r2SCANh predicts that LaBi17Sc6O36 (space group P1, no. 1) has an energy of formation of -1.9 eV/atom.
r2SCAN gives Mn3Pt12In (space group Im-3m, no. 229) an energy of formation of -0.5 eV/atom.
r2SCAN predicts that Cu13Ge2 (space group P-1, no. 2) has an energy of formation of 0.0 eV/atom.
r2SCAN predicts that La2Ir2In (space group C2/c, no. 15) has an energy of formation of -0.8 eV/atom.
r2SCAN+rVV10 gives Y2OBr2 (space group C2/m, no. 12) an energy of formation of -2.5 eV/atom.
r2SCAN+U predicts that 1T-Li2MnO2 has an energy of formation of -2.0 eV/atom.
r2SCAN gives langasite-type Ba3Ga3TaSi2O14 an energy of formation of -2.9 eV/atom.
r2SCAN predicts that Ce2Mn3Cu9P7 (space group P-6, no. 174) has an energy of formation of -0.6 eV/atom.
r2SCAN+rVV10 gives TiNbTc2 (space group Fm-3m, no. 225) an energy of formation of -0.5 eV/atom.
In experiments on Ti3O5 (A (low-temperature solid), C2/m), the formation enthalpy is -2459.2 kJ/mol (298 K). r2SCAN gives Ti3O5 (space group C2/m, no. 12) (no spin) an energy of formation of -3.2 eV/atom.
r2SCAN gives Ba2Pt2In (space group C2/c, no. 15) an energy of formation of -0.8 eV/atom.
r2SCAN predicts that Rh2Pt3 (space group I4/mmm, no. 139) has an energy of formation of 0.0 eV/atom.
r2SCAN gives YHgCd2 (space group Cmcm, no. 63) an energy of formation of -0.4 eV/atom.
r2SCAN predicts that CdZnGe2Sb4 (space group I-4) has an energy of formation of 0.0 eV/atom.
HSE06 gives SrCa3O4 (space group Pm-3m, no. 221) an energy of formation of -2.9 eV/atom.
r2SCANh predicts that Ca8Ge7SiO24 (space group P-1) has an energy of formation of -2.6 eV/atom.
r2SCAN predicts that BeGa2O4 (space group P21/m, no. 11) has an energy of formation of -2.3 eV/atom.
r2SCAN predicts that Bi16Ti15WO56 (space group P-1, no. 2) has an energy of formation of -2.3 eV/atom.
r2SCAN predicts that Sr15CaSc32O64 (space group Fmm2, no. 42) has an energy of formation of -3.6 eV/atom.
r2SCAN gives Mg3Ta2O8 (space group R-3m, no. 166) an energy of formation of -3.0 eV/atom.
r2SCAN gives Na3Pd20P6 (space group Fm-3m, no. 225) an energy of formation of -0.5 eV/atom.
As measured, ZrTe2 (P-3m1) has a formation enthalpy of -294.1 kJ/mol (powder, 298.15 K, fluorine combustion calorimetry). vdW-DF-cx predicts that ZrTe2 (space group P-3m1, no. 164) has an energy of formation of -0.9 eV/atom.
r2SCAN+rVV10 predicts that LiAgI2 (space group I-42d, no. 122) has an energy of formation of -0.8 eV/atom.
r2SCAN gives Os2BeGa (space group Fm-3m, no. 225) (no spin) an energy of formation of 0.1 eV/atom.